compound; symmetry; system; experimental value; functional; remark; result
cubic boron arsenide; -; uniaxial strain ε = -0.8% along [110]; unstrained BAs (zincblende, F-43m): band gap = 1.82 eV; DFT (r2SCAN); -; calculated band gap 1.3 eV
Sn4SSeTe2; Pm, #6; -; -; rVV10; without LO-TO splitting; top optical phonon 239 cm-1
Sr2Ba2O3; Cmm2, #35; -; -; GW (G0W0 from PBE); -; calculated band gap 0.6 eV
CuCo2Nb3; P-3m1, #164; uniaxial strain ε = -1% along [11-20]; -; DFT-PBEsol; without LO-TO splitting; top optical phonon 258 cm-1
Ga2Au2ScSr; P-3m1, #164; -; -; hybrid DFT (HSE06); -; volume 22 Å³/atom
Pb4PBiO; I4mm, #107; keeping the Ba4PBiO lattice; -; DFT-PBEsol; without LO-TO splitting; top optical phonon 369 cm-1
MoW3Se8; P-6m2, #187; (0001) in-plane biaxial strain of +2.4%; -; r²SCAN+rVV10; -; calculated band gap 0.6 eV
Al3Mo2; C2/m, #12; -; -; hybrid DFT (HSE06); -; calculated band gap 0.0 eV
Sn2Ge3Si3; Pm, #6; -; -; GFN1-xTB (tight binding); -; volume 25 Å³/atom
Al2CuNiPt2Ti2; P-4m2, #115; uniaxial strain ε = -1% along [001]; -; DFT-PBEsol; -; "lattice constant a 4.311 Å; lattice constant c 5.994 Å; density 9.869 g/cm³; mean distance to the nearest neighbour 2.616 Å; shortest distance from Ni to its first shell of neighbours 2.607 Å; longest distance from Ni to its first shell of neighbours 2.624 Å"
orthorhombic antimony sulfide; -; -; band gap = 1.72 eV (stibnite); GW (G0W0 from r²SCAN); -; calculated band gap 1.7 eV
K6OTe2; Fm-3m, #225; -; -; MACE-MPA-0 (machine-learned potential); -; "longitudinal speed of sound in a polycrystal 3.018 km/s; transverse speed of sound in a polycrystal 1.809 km/s; elastic Debye temperature 180.0 K"
KMgZnBO3Cl2; R3; -; -; hybrid DFT (HSE06); -; "highest zone-centre vibration of the computed cell 1290 cm⁻¹; energy of mixing from KZn2BO3Cl2 and KMg2BO3Cl2 in the R32 structure -1.649 meV/atom"
Cs4Sr4P2BiAs; I4mm, #107; -; -; DFT (LDA); -; energy of formation -0.9 eV/atom
Cu3SbS4; P-43m; -; -; optB88-vdW; -; density of states within about 0.2 eV of the Fermi level 0.391 states/eV per atom
B2PAs; P-4m2, #115; pressure: 16 GPa; -; DFT-PBEsol; -; volume 12 Å³/atom
Sn2Pd; Fm-3m, #225; -; Sn2Pd (I41/acd): formation enthalpy = -150 kJ/mol (at 300 K, by direct drop calorimetry); PET-OMAD-S (machine-learned potential); -; energy of formation -0.4 eV/atom
Al2CsKSi2; P4mm, #99; -; -; DFT-PBEsol; -; energy of formation -0.1 eV/atom
Sr3VBiO8; R3m; -; -; AM05; -; energy of formation -2.3 eV/atom
Fe4TiTa; F-43m, #216; keeping the HfTiFe4 lattice; -; r²SCAN+rVV10; doubtful; "density of states within about 0.2 eV of the Fermi level 0.690 states/eV per atom; spin polarisation near the Fermi level -12.02 %; largest spin moment on one atom 2.484 μB"
Al2Pd4TiSc; P4/mmm, #123; -; -; DFT (r2SCAN); -; "density 7.688 g/cm³; mean distance to the nearest neighbour 2.696 Å; lattice constant a 4.431 Å; lattice constant c 6.297 Å; mean distance from the Pd site to its 14 nearest neighbours 2.899 Å"
InAuPd2; P4/mmm, #123; -; -; hybrid DFT (HSE06); -; bulk modulus 147 GPa
Al2RhPt3Y2; P3m1, #156; -; -; DFT (r2SCAN); -; "resistivity from phonons at 300 K (in the basal plane) 19.05 μΩ cm; resistivity from phonons at 300 K (along c) 26.81 μΩ cm; electron-phonon coupling constant λ 0.348; electrons' mean free path at 300 K 7.547 nm"
OsLaRa2O6; Fm-3m, #225; -; -; r²SCAN+rVV10; not the ground state; net moment 0.3 μB/atom
Au2Pd3Mg; P-3m1, #164; -; -; HSEsol; -; density of states within about 0.2 eV of the Fermi level 0.167 states/eV per atom
2H-SiGe; -; -; -; PET-MAD-S 1.6 (machine-learned potential); -; volume 21 Å³/atom
LaCdSi; Cmcm; -; -; DFT (r2SCAN); -; density of states within about 0.4 eV of the Fermi level 0.594 states/eV per atom
BiAs3S2Te4; R3m, #160; keeping the BiSb3S2Te4 lattice; -; r²SCAN+D3(BJ); -; "mean distance to the nearest neighbour 2.842 Å; mean distance from the As site to its first shell of neighbours 2.905 Å"
Au3Hf2Mg; P4/mmm, #123; -; -; DFT (r2SCAN); -; density of states within about 0.2 eV of the Fermi level 0.738 states/eV per atom
NiCu2Al3; P-3m1; -; -; DFT-PBEsol; -; phonon-limited resistivity at 300 K 7 μΩ cm
Ag2Sc3; P-3m1, #164; -; -; AM05+SOC; doubtful: it includes the strain energy of another functional's geometry; energy of formation 0.0 eV/atom
Ga2CdTe2Se2; C2, #5; -; -; hybrid DFT (HSE06); -; calculated band gap 1.9 eV